We ran WC on a sheet of NiO and found that its net spin moment is 0.53 Bohr magnetons per atom.
We ran PBE on orthorhombic GaNiPr in No. 62 and found that its lattice parameter along the a axis is 7.387 Å, its unit cell dimension b is 4.566 Å and its lattice parameter c is 6.950 Å.
We ran PBEsol on trigonal Bi3Cu2Au in No. 164 and found that its calculated band-gap energy is 0.00 eV.
When Ti2Ru4RhAl3 in P4mm is calculated with PW91, the density of states within about 0.2 eV of the Fermi energy is 0.470 states/eV per atom.
When a freestanding sheet of SnTiZrSe6 (+2.4% in-plane biaxial strain) is calculated with PBEsol, the electron band mass is 0.63 mₑ.
When tetragonal NiFeMn2 in No. 99 (+4.5% [100] uniaxial strain) is calculated with PBEsol (remark: doubtful), the volume is 10.8 Å³/atom.
When PtNi3Ge2Si2 in Pm (-1.5% biaxial strain in the (001) plane, other dimensions held) is calculated with PBEsol, the density of states within about 0.2 eV of the Fermi energy is 0.334 states/eV per atom.
We ran PBEsol on tetragonal InBaAs in No. 109 and found that its density of states within about 0.2 eV of the Fermi energy is 0.360 states/eV per atom.
We ran r2SCAN on rhombohedral Nb4W3 in No. 166 and found that its volume is 17.6 Å³/atom.
When monoclinic Ti2Ag5F13 in No. 12 (biaxially strained by +1.5% in the (001) plane, cell otherwise fixed) is calculated with PBE, the strain energy per atom is 2.240 meV per atom and the average in-plane stress (tensile positive) is 1.605 GPa.
When CdSnO3 in Pnma (+2.25% uniaxial strain along [010], other dimensions held) is calculated with r2SCAN, the hole effective mass m_h* harmonically averaged over directions is 2.084 mₑ, the strain energy per atom is 4.854 meV per atom and the axial stress under uniaxial loading (tensile positive) is 5.979 GPa.
We ran PBE on monoclinic Sn4Ni3 in No. 12 (3 GPa) and found that its density of states within about 0.2 eV of the Fermi energy is 0.419 states/eV per atom.
We ran PBEsol on ZrO2 in P42/nmc (+1% uniaxial strain along [001]) and found that its volume is 11.2 Å³/atom. When unstrained ZrO2 (P42/nmc) is measured, the volume is 11.13 Å³/atom (diffraction).
We ran PBE on rhombohedral ordered CdSn0.5Ge0.5O3 in No. 146 ((0001)-plane biaxial strain: +2.4%) and found that its calculated direct band gap is 0.938 eV.
We ran PBE+D3 on Cs2SnI6 in Fm-3m and found that its volume is 47.4 Å³/atom. Experiment gives it a volume of 43.67 Å³/atom (293 K, diffraction).
When monoclinic ordered Si0.5Ge2.5N4 in No. 6 is calculated with PBE, the volume is 12.4 Å³/atom.
When monoclinic ordered Hf0.5Zr0.5O2 in No. 7 is calculated with HSE06@PBE, the calculated direct band gap is 5.840 eV.
When tetragonal ordered Sr0.5Ca0.5TaO3 in No. 123 is calculated with SevenNet-0 (machine-learned potential), the compression modulus is 180 GPa.
We ran PBE+D3(BJ) on Sn2SSe3 in C2/m (+2% biaxial strain in the (100) plane) and found that its volume is 25.2 Å³/atom.
We ran LDA on cubic K2SeBr6 in No. 225 and found that its calculated direct band gap is 1.845 eV.
When Hf2Ti3N5 in C2/m is calculated with r2SCAN, the density of states within about 0.2 eV of the Fermi energy is 0.402 states/eV per atom.
We ran r2SCAN on rhombohedral TiSc2PbO6 in No. 155 (9 GPa) and found that its lattice parameter along the a axis is 5.510 Å, its lattice parameter c is 13.71 Å, its crystal density is 6.092 g/cm^3, its nearest-neighbor distance averaged over all atoms is 1.959 Å, its shortest O–neighbor distance in the first coordination shell is 1.827 Å and its distance from O to its farthest first-shell neighbor is 1.988 Å.
We ran MACE-MPA-0 (machine-learned potential) on RhCuAl4 in P4/mmm (at 3 GPa) and found that its volume is 16.2 Å³/atom.
We ran MACE-MPA-0 (machine-learned potential) on La2AlGaO6 in R-3 (at 5 GPa) and found that its volume is 11.3 Å³/atom.
When RuIrGeSi in P4mm is calculated with revTPSS, the density of states within about 0.2 eV of the Fermi energy is 0.485 states/eV per atom and the mean Fermi speed is 4.828 10⁵ m/s.
When tetragonal GaTlF4 in No. 119 is calculated with r2SCAN, the elastic tensor component C13 is 21.31 GPa, the elastic tensor component C33 is 34.09 GPa, the elastic tensor component C44 is 10.85 GPa, the Poisson's ratio from the Hill-averaged bulk and shear moduli is 0.336, the longitudinal wave speed c_L in a polycrystal is 2.692 km s⁻¹ and the transverse elastic wave velocity in the polycrystal is 1.339 km s⁻¹.
We ran MACE-MPA-0 (machine-learned potential) on monoclinic AlGaInAs3 in No. 8 and found that its minimum optical phonon frequency ω_min at the Γ point (imaginary modes negative) is 63.71 cm⁻¹.
When GaAl2PAs2 in I-4m2 (+1% biaxial strain in the (001) plane) is calculated with GW (G0W0@PBE), the calculated band-gap energy is 1.95 eV.
When Fe2PCl in P4mm (+1% uniaxial strain along [110]) is calculated with rev-vdW-DF2, the mean lateral strain ε_lat is -0.186 %.
When rhombohedral perovskite TiHgO3 in No. 167 (+2% [1-100] uniaxial strain, lateral dimensions fixed) is calculated with PBEsol, the hole effective mass m_h* harmonically averaged over directions is 3.759 mₑ, the strain energy per atom is 4.234 meV per atom and the axial stress under uniaxial loading (tensile positive) is 6.322 GPa.
When Zr2GeSiO8 in I-4 (-2.4% uniaxial strain along [001]) is calculated with PBEsol, the lattice parameter along the a axis is 4.834 Å, the lattice parameter c is 10.25 Å, the crystal density is 5.700 g/cm^3, the nearest-neighbor distance averaged over all atoms is 1.791 Å, the shortest Ge–neighbor distance in the first coordination shell is 1.770 Å and the distance from Ge to its farthest first-shell neighbor is 1.770 Å.
We ran revPBE+D3(BJ) on rhombohedral ordered In0.4Ga0.4Al0.2As in No. 160 (R3m ordering, 21% unlike pairs) and found that its calculated band-gap energy is 0.00 eV.